Computed values

Calculations on SnZrGe2Si2N8 (Pm) (+3% biaxial strain in the (010) plane) with PBE yield a lattice parameter a of 8.516 angstrom, a unit-cell edge length b of 3.109 angstrom, a lattice constant c of 8.555 angstrom, a theoretical density of 4.416 g/cm3, a mean nearest-neighbour distance of 1.856 angstrom and a shortest bond length from Sn to its first coordination sphere of 2.013 angstrom. With PBEsol, we obtain for BaO$_{6}$BrCl (Cc) (+0.8% (010) biaxial strain) a calculated minimum direct energy gap of 4.160 eV. With PET-OMAD-S (machine-learned potential), we obtain for Ta$_{6}$ZrC$_{7}$ (R$\bar{3}$m) a cell volume per atom of 11 A^3/atom. Calculations on CdPbSSe (P6$_{3}$mc) (under uniaxial strain of -1.5% in the [0001] direction) with PET-OMat-S (machine-learned potential) yield a cell volume per atom of 30 A^3/atom. With MACE-MPA-0 (machine-learned potential), we obtain for rock salt silver chloride (Fm$\bar{3}$m) (+3% (110) biaxial strain) an E$_{strain}$ of 3.446 meV atom⁻¹ and an average of the two in-plane principal stresses (tension taken as positive) of 0.844 GPa. With PBEsol, we obtain for NiCo$_{4}$Rh (P3m1) (under uniaxial strain of +0.75% in the [1$\bar{1}$00] direction) a density of electronic states g(E) within roughly 0.2 eV on either side of the Fermi level of 1.266 states/eV per atom, a spin polarization near the Fermi level of -46.40 %, a largest local magnetic moment (spin contribution) of 1.716 μ_B, an E$_{strain}$ of 0.582 meV atom⁻¹ and a σ (uniaxial, tension positive) of 2.317 GPa. Calculations on Cu$_{3}$MgS$_{2}$Se$_{2}$ (P3m1) with PBEsol yield a density of electronic states g(E) within roughly 0.2 eV on either side of the Fermi level of 0.790 states/eV per atom. Calculations on HgMgSe$_{2}$ (P$\bar{6}$m2) with PBE+D3(BJ) yield a cell volume per atom of 29 A^3/atom. As measured, Bi3Ba4 (I-43d) has a volume of 41.94 Å³/atom (diffraction). With PBEsol, we obtain for Bi$_{3}$Ba$_{4}$ (I$\bar{4}$3d) a cell volume per atom of 42 A^3/atom. Calculations on CuGaCsAs$_{2}$ (P$\bar{4}$m2) with PET-OMAD-S (machine-learned potential) (remark: without LO-TO splitting) yield a highest-frequency Γ mode without LO–TO splitting of 238 cm⁻¹. Calculations on MoW$_{2}$TaSe$_{8}$ (Pmm2) (-1% (010) biaxial strain) with LDA (remark: doubtful) yield a density of electronic states g(E) within roughly 0.4 eV on either side of the Fermi level of 0.269 states/eV per atom. Calculations on BiVO4 (P-4m2) (on the lattice of BiTaO4) with PBE yield a mean nearest-neighbour distance of 2.081 angstrom and an average V-site bond length (4 nearest neighbors) of 1.948 angstrom.